DFT results

According to optPBE-vdW, ScNbO₄ (scandium niobate) (space group C2/c, no. 15) (remark: without LO-TO splitting) has a maximum zone-center phonon frequency (no LO-TO splitting) of 785 cm⁻¹. At the PET-OMAD-S (machine-learned potential) level, Mg₄K₂Cs₂SbAs₃ (space group I4mm, no. 107) (+0.75% equibiaxial strain in (001)) (remark: without LO-TO splitting) shows a maximum zone-center phonon frequency (no LO-TO splitting) of 297 cm⁻¹. According to PBEsol+D3(BJ), CdNa₂Cl₄ (space group Cmmm, no. 65) (remark: without LO-TO splitting) has a maximum zone-center phonon frequency (no LO-TO splitting) of 232 cm⁻¹. According to PET-OMat-S (machine-learned potential), Ir₂Ti₂Eu (space group I4/mmm, no. 139) (with the lattice vectors of CaTi₂Ir₂) (remark: without LO-TO splitting) has a maximum zone-center phonon frequency (no LO-TO splitting) of 294 cm⁻¹. According to HSE06, Pd₂SrP₂ (space group P4/mmm, no. 123) (remark: without LO-TO splitting) has a maximum zone-center phonon frequency (no LO-TO splitting) of 319 cm⁻¹. At the PBEsol level, beta-gallia (+2% uniaxial strain parallel to [010]) (remark: without LO-TO splitting) shows a maximum zone-center phonon frequency (no LO-TO splitting) of 729 cm⁻¹. Experimentally, unstrained Ga2O3 (monoclinic beta, C2/m) has a highest zone-centre phonon of 766.7 cm⁻¹ (single crystal, 300 K, Raman scattering). At the SevenNet-l3i5+D3(BJ) (machine-learned potential) level, BiSbAlS₄Br (space group Cm, no. 8) (remark: without LO-TO splitting) shows a maximum zone-center phonon frequency (no LO-TO splitting) of 336 cm⁻¹. According to PBEsol, Zn₂MgSSe₂ (space group I4̄m2, no. 119) (remark: without LO-TO splitting) has a maximum zone-center phonon frequency (no LO-TO splitting) of 340 cm⁻¹. According to r2SCAN, α-AuTi (remark: without LO-TO splitting) has a maximum zone-center phonon frequency (no LO-TO splitting) of 287 cm⁻¹. At the PET-OMat-S+D3(BJ) (machine-learned potential) level, C6N4 (space group P21/c) (at 2 GPa) (remark: without LO-TO splitting) shows a maximum zone-center phonon frequency (no LO-TO splitting) of 2296 cm⁻¹. At the r2SCAN level, ordered InAs₀.₈Sb₀.₂ (space group R3m, no. 160) (with the lattice vectors of In₅P₄Sb) (remark: without LO-TO splitting) shows a maximum zone-center phonon frequency (no LO-TO splitting) of 245 cm⁻¹. At the PBEsol level, L12 Co₃Ti (-1.5% equibiaxial strain in (001)) (remark: doubtful: the cells may be in different spin or electronic states, so their differences needn't come from the stated change; without LO-TO splitting) shows a maximum zone-center phonon frequency (no LO-TO splitting) of 297 cm⁻¹. At the r2SCAN level, ordered HgSe₀.₈Te₀.₂ (space group R3m, no. 160) (remark: without LO-TO splitting) shows a maximum zone-center phonon frequency (no LO-TO splitting) of 173 cm⁻¹. According to r2SCAN, Ti3Ir2Ga3 (space group P-62m) (remark: without LO-TO splitting) has a maximum zone-center phonon frequency (no LO-TO splitting) of 316 cm⁻¹. According to MACE-MPA-0 (machine-learned potential), HfSc₂SrO₆ (space group R3̄, no. 148) (remark: without LO-TO splitting) has a maximum zone-center phonon frequency (no LO-TO splitting) of 593 cm⁻¹. According to HSE06, KLi2F3 (space group Immm) (-0.8% biaxial strain in the (010) plane) (remark: without LO-TO splitting) has a maximum zone-center phonon frequency (no LO-TO splitting) of 486 cm⁻¹.